Simulation summary

SiO2 (P212121) (biaxial ε∥ = +1%, (001) plane) was studied in HLE17, where its hole effective mass (harmonic mean over directions) equals 2.012 m_0.
Within r2SCAN meta-GGA, KMnBr6 (R-3) (in the unit cell of KReBr6) is found to have a net spin moment of 0.50 μ_B/atom.
Within GLLB-SC, HgCN2 (P21/c) (P = 8 GPa) is found to have a calculated Eg^dir of 2.951 eV.
In experiments on unstrained Ag2GeS3 (Cmc21), the smallest direct gap is 2.13 eV (powder, UV-vis diffuse reflectance). Within evGW0@r²SCAN, Ag2GeS3 (Cmc21) (biaxial ε∥ = +2.4%, (100) plane) is found to have a calculated Eg^dir of 1.831 eV.
Within GGA-PBEsol, Fe4As3PSe4 (P-1) (P-1 chemical order, 50% hetero-pairs) is found to have an electron effective mass of 2.68 m_0.
In the lab, unstrained BiVO4 (I41/amd) shows a volume of 14.63 Å³/atom (diffraction). Within GGA-PBEsol, tetragonal zircon BiVO4 (I41/amd) (+1.6% biaxial strain in the (100) plane) is found to have a cell volume per atom of 14.6 Å^3/atom.
As measured, PbSb2O6 (P-31m) has a volume of 14.54 Å³/atom (diffraction). Within r2SCAN meta-GGA, PbSb2O6 (P-31m) is found to have a cell volume per atom of 14.6 Å^3/atom.
Pb3CdSSe3 (Cm) was studied in DFT-LDA, where its cell volume per atom equals 25.1 Å^3/atom.
Zr2Ti2Zn (Cmmm) was studied in GGA-PBEsol, where its compression modulus equals 106 GPa.
Sr2Sc2O5 (P4/mmm) (uniaxial strain ∥ [100]: -3%) was studied in SCAN+rVV10, where its calculated band-gap energy equals 2.44 eV.
Within r2SCAN meta-GGA, Na2MoF6 (P-31m) (biaxial ε∥ = +1.5%, (10-10) plane) is found to have a net spin moment of 0.22 μ_B/atom.
Within HSE06+D3, C10H8N2S2 (P21/c) is found to have a calculated Eg^dir of 4.005 eV.